Simulation summary

Task: estimate the HSEsol result for 1T-PtS2 (P-3m1).
Answer: highest phonon at Γ with LO-TO splitting 355 cm⁻¹

Task: estimate the vdW-DF-cx result for Nb2Tl4S11 (P-1).
Answer: lattice constant a 7.678 Å, lattice constant b 8.790 Å, lattice constant c 13.142 Å, cell angle α 73.06 degrees, cell angle β 88.65 degrees and cell angle γ 85.94 degrees

Task: estimate the BLYP result for RbTiO5As (Pna21).
Answer: electronic permittivity 3.74

Experimentally, Pt3Sc (Pm-3m) has a formation enthalpy of -380 kJ/mol.
Task: estimate the r²SCAN result for L12 Pt3Sc (Pm-3m).
Answer: energy of formation -1.1 eV/atom

Q: What does HSE give for C14 Os2Y (P63/mmc)?
A: The net moment is 0.1 μB/atom.

In experiments on GaP (F-43m), the formation enthalpy is -102 kJ/mol, or -0.529 eV/atom (cubic).
Q: What does revPBE+D3 give for GaP?
A: The energy of formation is -0.4 eV/atom.

Measurements on Ga4SnSe7 (Pc) find a volume of 26.25 Å³/atom (293 K, diffraction).
Task: estimate the BEEF-vdW result for Ga4SnSe7 (Pc).
Answer: volume 29 Å³/atom

Measurements on GaBO3 (R-3c) find a volume of 8.53 Å³/atom (100 K, diffraction).
Q: What does r²SCAN give for calcite-type GaBO3?
A: The volume is 9 Å³/atom.

Q: What does revPBE+D3 give for AgCs2SbCl6 double perovskite (Fm-3m)?
A: The energy of formation is -1.4 eV/atom.

In the lab, CoSb3 (Im-3) shows a bulk modulus of 82 GPa (skutterudite, 298 K, 95% dense).
Task: estimate the PET-OMat, Reuss's bound at 300 K, on a structure that the potential relaxed and DFT didn't result for CoSb3 (Im-3).
Answer: bulk modulus 79 GPa

As measured, Gd3Ga5O12 (Ia-3d) has a volume of 11.87 Å³/atom (diffraction).
Q: What does vdW-DF3-opt2 give for Gd3Ga5O12 (Ia-3d)?
A: The volume is 12 Å³/atom.

Task: estimate the HSEsol result for MnSiO3 (P21/c).
Answer: lattice constant a 9.474 Å, lattice constant b 9.237 Å, lattice constant c 5.321 Å and cell angle β 102.46 degrees

Experimentally, Ga2ZnO4 (Fd-3m) has a highest zone-centre phonon of 714 cm⁻¹ (Raman).
Q: What does rVV10 give for spinel Ga2ZnO4 (remark: without LO-TO splitting)?
A: The top optical phonon is 657 cm-1.

Experimentally, Mg3P2O8 (P21/c) has a volume of 12.18 Å³/atom (diffraction).
Task: estimate the RPBE result for farringtonite Mg3P2O8 (P21/c).
Answer: volume 13 Å³/atom

Q: What does vdW-DF-cx give for Rb3Ti3O20P5 (Pca21)?
A: The volume is 14 Å³/atom.

When In2HgTe4 (I-4) is measured, the volume is 33.81 Å³/atom (diffraction).
Task: estimate the MS2 result for defect stannite In2HgTe4.
Answer: volume 35 Å³/atom

In the lab, CdLiP (F-43m) shows a = 6.089 Å (powder X-ray diffraction).
Task: estimate the GGA-PBEsol result for Nowotny–Juza CdLiP.
Answer: lattice constant a 6.036 Å

Measurements on CdS (hexagonal, P63mc) find a bulk modulus of 59 GPa (293 K, polycrystal average from single-crystal data).
Q: What does GGA-PBE give for zinc-blende CdS (F-43m)?
A: The bulk modulus is 53 GPa.

Q: What does DD-r2SCANH with spin-orbit coupling give for CaNb2O6 (Pbcn) (on the r2SCAN structure)?
A: The calculated band gap is 6.2 eV.

Q: What does PBE0 give for MoBr3 (Pmmn) (remark: in its own antiferromagnetic order)?
A: The net moment is 0.0 μB/atom.

As measured, SrSO4 (Pnma) has a volume of 12.83 Å³/atom (diffraction).
Q: What does rev-vdW-DF2 give for barite-type SrSO4?
A: The volume is 13 Å³/atom.

Q: What does GGA-PBE give for TaCaO2N (Pmc21)?
A: The energy of formation is -2.4 eV/atom.

Q: What does r2SCANh give for wolframite-type WMnO4 (at the r2SCAN+U geometry)?
A: The calculated band gap is 3.0 eV.

When YbAs (Fm-3m) is measured, the bulk modulus is 85 GPa (295 K, synchrotron powder X-ray diffraction under pressure).
Q: What does OFR2 give for YbAs (Fm-3m)?
A: The bulk modulus is 66 GPa.

Experiment gives AgGaS2 (I-42d) a = 5.763, c = 10.313 Å (chalcopyrite, single crystal, 298 K, single-crystal x-ray diffraction).
Q: What does revPBE give for chalcopyrite AgGaS2 (I-42d)?
A: The lattice constant a is 5.844 Å and the lattice constant c is 10.689 Å.

Q: What does MS2 give for pyrite-type RhSe2?
A: The spin moment of Rh is 0.00 μB.

Q: What does revPBE give for scheelite-type NaIO4?
A: The electronic permittivity is 2.79.

When ScTbO3 (Pnma) is measured, a = 5.73, b = 7.916, c = 5.464 Å (orthorhombic perovskite, Pnma setting, powder X-ray diffraction, on the paper's own axes).
Task: estimate the GGA-PBE result for orthorhombic perovskite ScTbO3.
Answer: lattice constant a 5.754 Å, lattice constant b 7.993 Å and lattice constant c 5.470 Å

Measurements on OsB2 (Pmmn) find a = 2.873 Å (powder XRD, on the paper's own axes).
Task: estimate the GGA-PBEsol result for orthorhombic OsB2 (Pmmn).
Answer: lattice constant a 2.862 Å, lattice constant b 4.667 Å and lattice constant c 4.064 Å

Q: What does r²SCAN give for orthorhombic GaLaO3 (Pnma)?
A: The energy of formation is -2.9 eV/atom.

In the lab, TiH2 (Fm-3m) shows a formation enthalpy of -144.4 kJ/mol, or -0.4987 eV/atom (powder, experimental value quoted from a compilation).
Task: estimate the rev-vdW-DF2 result for δ-TiH2.
Answer: energy of formation -0.5 eV/atom

Q: What does BLYP give for In2EuAs2 (P63/mmc)?
A: The energy of formation is -0.6 eV/atom.